compound, space group, case, theory, remark, result, lab value
HfV3Si4, Pmm2, -2% biaxial strain in the (100) plane, PBE, -, volume 14.3 Å³ per atom, -
PtPdIr2Si4, Pm, -, PET-OMat-S (machine-learned potential), without LO-TO splitting, highest optical phonon frequency at Γ 422 cm-1, -
CaMgOS, "P21/m, monoclinic", "Pm ordering, 50% unlike pairs", PBEsol, -, volume 15.3 Å³ per atom, -
vacancy-ordered double perovskite Cs2PdI6, -, uniaxial strain ε = -2% along [110], WC, -, calculated band-gap energy 0.00 eV, -
Ni8CN, "P4/mmm, tetragonal", FM ordering, PBE, -, density of states within about 0.2 eV of the Fermi energy 1.557 states/eV per atom; max. atomic spin moment ms 0.663 Bohr magnetons, -
W3Mo5N8, "Pmm2, orthorhombic", "Pmm2 ordering, 56% unlike pairs", r2SCAN, -, formation energy from the elements -0.41 eV per atom, -
Sn4C3Ge, "P-4m2, tetragonal", -, PET-OMat-S (machine-learned potential), -, C44 55.56 GPa; polycrystalline Poisson's ratio ν (Hill average) 0.284; Vickers hardness (empirical model) 6.450 GPa; isotropic aggregate VP 4.753 km s⁻¹; polycrystalline transverse sound velocity 2.608 km s⁻¹; Debye temperature derived from elastic moduli 322.8 K, -
HfPtS4, "P2/m, monoclinic", -, optB88-vdW, doubtful, hole effective mass mh* harmonically averaged over directions 0.641 mₑ, -
Pd8PI, "P-4, tetragonal", uniaxial strain ε = -2% along [110], PET-MAD-S 1.6 (machine-learned potential), -, volume 16.3 Å³ per atom, -
Cs2Fe3HfF12, "C2/m, monoclinic", -, PBE+U, -, formation energy from the elements -3.17 eV per atom, -
MnCuZnAl, "P4mm, tetragonal", under 4 GPa pressure, PBE, -, cell length a 2.735 angstrom; lattice parameter c 6.841 angstrom; ρ 6.844 g/cc; average nearest-neighbor distance 2.572 angstrom; shortest Al–neighbor distance in the first coordination shell 2.568 angstrom; longest Al bond length in the first coordination shell 2.735 angstrom, -
W4Mo3, "Fmm2, orthorhombic", uniaxial strain ε = +2% along [010], PBEsol, -, "density of states within about 0.2 eV of the Fermi energy 0.516 states/eV per atom; strain energy 6.967 meV/atom; σ (uniaxial, tension positive) 7.372 GPa", -
VNbO4, "Cmmm, orthorhombic", under 10 GPa pressure, r2SCAN, -, density of states within about 0.2 eV of the Fermi energy 0.389 states/eV per atom; spin polarisation near the Fermi level 92.05 %; max. atomic spin moment ms 1.721 Bohr magnetons, -
cubic GaSb, -, -, LAK, -, polycrystalline Poisson's ratio ν (Hill average) 0.233; Vickers hardness (empirical model) 4.013 GPa; isotropic aggregate VP 3.837 km s⁻¹; polycrystalline transverse sound velocity 2.265 km s⁻¹; Debye temperature derived from elastic moduli 238.7 K, "Poisson's ratio 0.248 (isotropic average of measured elastic constants), Knoop hardness 448 kgf/mm² (single crystal), longitudinal speed of sound 4.3 km/s, transverse speed of sound 2.52 km/s, Debye temperature 265 K (bulk value)"
BaMnSn2, "I4/mmm, tetragonal", -, BLYP, -, volume 33.6 Å³ per atom, -
SiGe, "Pmma, orthorhombic", uniaxial strain ε = +3.6% along [001], PBEsol, doubtful: the gap is so narrow that the bands may be crossed or inverted, calculated Eg (direct) 0.598 eV, -
In5PAs4, "I-4, tetragonal", uniaxial strain ε = -2% along [100], PET-MAD-S 1.6+D3(BJ) (machine-learned potential), -, volume 27.3 Å³ per atom, -
WSSe, "P3m1, trigonal", -, HSE06@PBE, -, calculated band-gap energy 1.09 eV, "WSSe (P3m1): optical gap 1.9 eV (film, 1 layer, 0 K, photoluminescence)"
Ti3Mo3C4Si2, "P-3m1, trigonal", -, PBE, -, formation energy from the elements -0.54 eV per atom, -
Ta5NbC6, "P-6, hexagonal", -, rSCAN, -, density of states within about 0.4 eV of the Fermi energy 0.442 states/eV per atom, -
open-framework Si (Si24), -, -, LDA, -, volume 21.1 Å³ per atom, "Si (Fd-3m): volume 20.02 Å³/atom (298 K, diffraction)"
GaBi3Al4O12, R3, -, revPBE, -, calculated band-gap energy 2.65 eV, -
GeTe, P63mc, -, optB88-vdW, -, volume 36.2 Å³ per atom, GeTe (Fm-3m): volume 26.81 Å³/atom (diffraction)
InGaAl2O6, "R3, rhombohedral", "(10-10) plane strained biaxially by -3.6%, remaining dimensions unchanged", PBEsol, -, strain energy 43.11 meV/atom; average in-plane stress (tensile positive) -20.32 GPa, -
Zn5Se2Te3, I-4m2, -, RPBE, -, electron effective mass 0.08 mₑ, -
NiCu2Zn, P4/mmm, at 1.5 GPa, PBEsol, -, volume 11.3 Å³ per atom, NiCu2Zn (P4/mmm) at ambient pressure: volume 12.01 Å³/atom (diffraction)
27R-SiC, R3m, -1.5% uniaxial strain along [1-100], GFN1-xTB (tight binding), -, calculated Eg (direct) 3.090 eV, "unstrained SiC (cubic, F-43m): smallest direct gap 6.0 eV (300 K)"
HgGa2Te4, "I-4, tetragonal", -, PBE, doubtful, mean electronic dielectric constant ε∞ 11.62; directionally averaged long-wavelength refractive index 3.409, -
Zn4TeSe3, "P-43m, cubic", -, PET-OMat-S (machine-learned potential), -, Hill shear modulus 25.77 GPa; Young's modulus (Voigt–Reuss–Hill average) 66.25 GPa; C11 73.17 GPa; C12 40.55 GPa; C44 35.02 GPa, -
CoPdGe, "P-62m, hexagonal", in the unit cell of IrPdGe, PBE, -, average nearest-neighbor distance 2.526 angstrom; average nearest-neighbor distance at the 4-coordinate Co site 2.490 angstrom, -
InAlGa2S6, "Cm, monoclinic", uniaxial strain ε = +1.5% along [010], HSE06@PBE, -, calculated Eg (direct) 2.526 eV, -
Ba2TiMoO6, "P4/mmm, tetragonal", uniaxial strain ε = -2.4% along [110], PBEsol, -, cell length a 3.955 angstrom; lattice parameter c 8.111 angstrom; ρ 6.738 g/cc; average nearest-neighbor distance 2.139 angstrom; shortest Ti–neighbor distance in the first coordination shell 1.977 angstrom; longest Ti bond length in the first coordination shell 2.011 angstrom, -